| formula | space group | case | experimental value | theory | remark | result |
|---|---|---|---|---|---|---|
| (101̄0) Nb₂CN surface | P3̄m1, No. 164 | film thickness 7.8 Å | - | DFT (PBE) | doubtful: it includes the strain energy of another functional's geometry | specific surface energy 2.2 J m-2 |
| (101̄0) Na₂MgPb surface | P6₃/mmc, No. 194 | film thickness 13.4 Å | bulk Na2MgPb (P63/mmc): band gap 0 eV (metallic, no gap) | DFT-LDA | - | calculated electronic band gap 0.0 eV |
| CoPd | Pmmn | (100) surface, 7.9 Å film | - | r2SCAN meta-GGA | - | density of states N(E) averaged over approximately EF ± 0.2 eV 0.856 states/eV per atom; spin polarisation of the electronic states near the Fermi level -68.45 %; largest on-site spin moment 2.222 μ_B |
| SnSiO4 | I-4 | (100) surface, 13.1 Å film | - | DFT (PBEsol) | - | specific surface energy 0.7 J m-2 |
| MgSiO3 | C2/m | - | MgSiO3 (enstatite (α1), Pbca): formation enthalpy -1550 kJ/mol (298 K) | SevenNet-l3i5 (machine-learned potential) | - | formation energy -2.8 eV/atom |
| InSbSeTe₂ | Cm, No. 8 | neutral vacancy on the Sb sublattice (site 1 of 2), vs. pure elements, 30 atoms/cell | - | PBE+D3(BJ) | - | E_f 2.0 eV |
| GaF3 | R-3c | Si substituting for Ga, 1 in 8 | - | DFT (PBE) | - | lattice parameter a 5.147 Å; unit-cell parameter c 13.39 Å; mean distance between the dopant and its 6 nearest neighbours 1.737 Å; lattice volume change on a per-atom basis 2.082 % |
| (100) InGa₄ surface | P4/nbm, No. 125 | film thickness 8.6 Å | - | DFT (PBEsol) | - | ⟨dNN⟩ 2.691 Å; film thickness (nucleus to nucleus) 6.942 Å; closest atom–atom distance 2.656 Å |
| tungsten(IV) sulfide | - | atomically thin sheet | - | HSE06 hybrid DFT | - | ionisation energy 6.1 eV |
| Y₃TiCd₅Si₆ | P31m, No. 157 | - | - | PET-OMat-S (machine-learned potential) | - | arithmetic mean of the Voigt and Reuss shear moduli 36.63 GPa; VRH-averaged elastic modulus E 93.35 GPa; highest Gamma-point phonon wavenumber of the calculated cell 328.8 cm-1; ΔH_mix relative to YTi₂Si₂ (P3̄m1) and YCd₂Si₂ (P3̄m1) -37.76 meV atom⁻¹ |
| HfZrSe2Te2 | Pm | sheet, 2 layers | - | PBE+D3(BJ) | doubtful | work function Φ 4.8 eV |
| LiAg₂Ga | Fm3̄m, No. 225 | Sn substituting for Ga, 1-in-8 replacement | - | DFT (PBEsol) | - | density of states N(E) averaged over approximately EF ± 0.4 eV 0.268 states/eV per atom |